According to HSE06, LaYOs₄ (#51) (m/n superlattice, m = 2, n = 2) has a ΔHf of -0.10 eV per atom.
According to HSE06, NaLaNiCuAs₂ (#187) (m/n superlattice, m = 2, n = 2) has a ΔHf of -0.75 eV per atom.
At the MACE-MPA-0 (machine-learned potential) level, YScTi₄Co₂ (#2) (m/n superlattice, m = 2, n = 2) shows a ΔHf of -0.15 eV per atom.
At the HSE06 level, Ca₆Mg₂CN (#123) (m/n superlattice, m = 2, n = 2) shows a ΔHf of -0.08 eV per atom.
At the AM05 level, MoB (I41/amd) (remark: doubtful: it includes the strain energy of another functional's geometry) shows a ΔHf of -0.59 eV per atom. Experimentally, it has a formation enthalpy of -103.9 kJ/mol (powder, 298 K).
According to MACE-MPA-0 (machine-learned potential), Ta8CuAuGa2 (P422) (1 + 1 superlattice) has a ΔHf of -0.09 eV per atom.
According to rSCAN, V₂Cu₂AlIn (#99) (m/n superlattice, m = 1, n = 1) (remark: doubtful: it includes the strain energy of another functional's geometry) has a ΔHf of -0.09 eV per atom.
According to PBEsol, Ni₂PdPtSi₂ (#99) (m/n superlattice, m = 1, n = 1) has a ΔHf of -0.72 eV per atom.